Calculated properties

1. yttrium scandate (space group P6₃/mmc): SevenNet-0 (machine-learned potential) volume per atom 14 Å3/atom
2. LaLuAl2O6 (space group Fm-3m): GGA-PBEsol calculated minimum direct band gap 3.185 eV
3. NaSe₂Y (space group R3̄m): GGA-PBE calculated density 4.303 g/cc, mean nearest-neighbour distance 2.924 Å, lattice parameter along the a axis 4.143 Å, unit cell dimension c 21.01 Å, Y-site bond length averaged over the 6 nearest neighbours 2.881 Å; vs lab value: a = 4.118, c = 20.82 Å (α-NaFeO2 type, hexagonal axes)
4. MoTaW₂ (space group Pmmm): LDA formation energy -0.1 eV per atom
5. AlCu₆Pb (space group Pmm2): PET-OMAD-S (machine-learned potential) lowest zone-centre optic mode frequency (negative when imaginary) 81.85 cm⁻¹
6. Al₂AsN (space group Pmn2₁): r²SCAN+D3(BJ) near-Fermi-level density of states (DOS, window half-width ≈ 0.2 eV) 0.068 states/eV per atom
7. AuIn₂Sn₂ (space group C2/c), +3.6% strain applied along the [001] axis: r²SCAN calculated energy gap 0.0 eV
8. delta-AuSn, +1% strain applied along the [112̄0] axis: r²SCAN volume per atom 23 Å3/atom; vs lab value: unstrained AuSn (P63/mmc): volume 22.35 Å³/atom (diffraction)
9. Ge₂Pt₅RuSi (space group Pm): GGA-PBE min. Si–1NN distance 2.349 Å, longest Si–neighbour distance in the first coordination sphere 2.570 Å
10. NbSe₂Te₂Tl (space group P6̄m2): rev-vdW-DF2 volume per atom 26 Å3/atom
11. germanium selenide, 2D slab: HSE (remark: doubtful) E_vac − E_CBM 3.6 eV
12. ordered Cd₀.₅Zn₀.₅S (space group R3m): r²SCAN lattice parameter along the a axis 3.967 Å, unit cell dimension c 19.71 Å, calculated density 4.486 g/cc, mean nearest-neighbour distance 2.385 Å, min. Zn–1NN distance 2.320 Å, longest Zn–neighbour distance in the first coordination sphere 2.396 Å